Simulation summary

[HSE06] BiCl₂S₂Sb (Pmc2₁, No. 26): computed band gap Eg = 2.11 eV
[r2SCAN] cesium scandium tin oxide Cs₂Sc₂Sn₃O₁₀ (C2/m, No. 12), ISPIN = 1: rigidity modulus = 44 GPa, Young modulus = 116 GPa
[r2SCAN+D4] Cl₃Ir₂RhTe₃ (C2/m, No. 12): magnetic moment per atom = 0.00 Bohr magnetons per atom
[r2SCAN+rVV10] B₂NiO₄ (C2/c, No. 15): density ρ = 4.52 g/cm^3, decomposition energy (negative if stable) = -12 meV/atom, E_coh = 6.35 eV atom⁻¹
[PBE+U] strontium iron hafnium oxide Sr₂FeHfO₆ (I4̄c2, No. 120): formation energy from the elements = -2.90 eV atom⁻¹
[an independent-particle absorption spectrum (r2SCAN+D3, shifted to HSE06's gap)] NaSb4F13 (P1), gap: HSE06, wavelength: 589, thickness: 500: Abbe number Vd = 35.6
[r2SCAN+U] magnesium manganese titanium oxide MgMnTi₂O₆ (R3, No. 146): magnetic moment per atom = 0.00 Bohr magnetons per atom
[HSE06] Li3RhO3 (P1): computed band gap Eg = 3.55 eV
[PBE] OS₂SiZr₂ (P4/nmm, No. 129): computed band gap Eg = 0.00 eV
[r2SCAN] L12 Al₃Nb: formation energy from the elements = -0.32 eV atom⁻¹ [expt.: Al3Nb (I4/mmm): formation enthalpy = -28.4 kcal/mol (298 K)]
[HSE06] lithium barium antimonide LiBaSb (P6₃/mmc, No. 194): computed direct gap Eg^dir = 1.46 eV, density ρ = 4.63 g/cm^3
[Boltzmann equation in r2SCAN+rVV10, with Fr's mass set to 132.9] francium lead iodide FrPbI₃ (Cmcm, No. 63), temperature: 200, mass of: Fr, mass: 132.9: relative coherence contribution to the lattice thermal conductivity at 200 K (BTE, r2SCAN, one element's mass changed) = 15 %, four-phonon contribution to the total scattering rate of heat-carrying phonons at 200 K with one element's mass modified (BTE, r2SCAN) = 12 %, phonon MFP at 50% κL accumulation at 200 K from the r2SCAN BTE with the atomic mass of one element modified = 6.5 nm, κph,a (200 K, r2SCAN BTE, modified mass for one atomic species) = 0.74 W/(m K), κl,b (200 K, BTE, r2SCAN, mass substitution on one element) = 0.44 W/(m K), c-axis lattice thermal conductivity at 200 K from the Boltzmann transport equation in r2SCAN with the atomic mass of one element altered = 0.94 W/(m K)
[PBE] barium copper gallium sulfide Ba₂CuGaS₄ (Fddd, No. 70): density ρ = 4.44 g/cm^3, decomposition energy (negative if stable) = 60 meV/atom, E_coh = 4.07 eV atom⁻¹
[r2SCANh] CrBO3 (R-3c): average volume per atom = 8.6 Å³/atom [expt.: volume = 8.59 Å³/atom (diffraction)]
[PBE] titanium zinc boride Ti₂ZnB₂ (P6̄m2, No. 187): rigidity modulus = 44 GPa, Young modulus = 121 GPa
[r2SCAN] yttrium iridium germanide Y₄Ir₇Ge₆ (Im3̄m, No. 229): formation energy from the elements = -0.94 eV atom⁻¹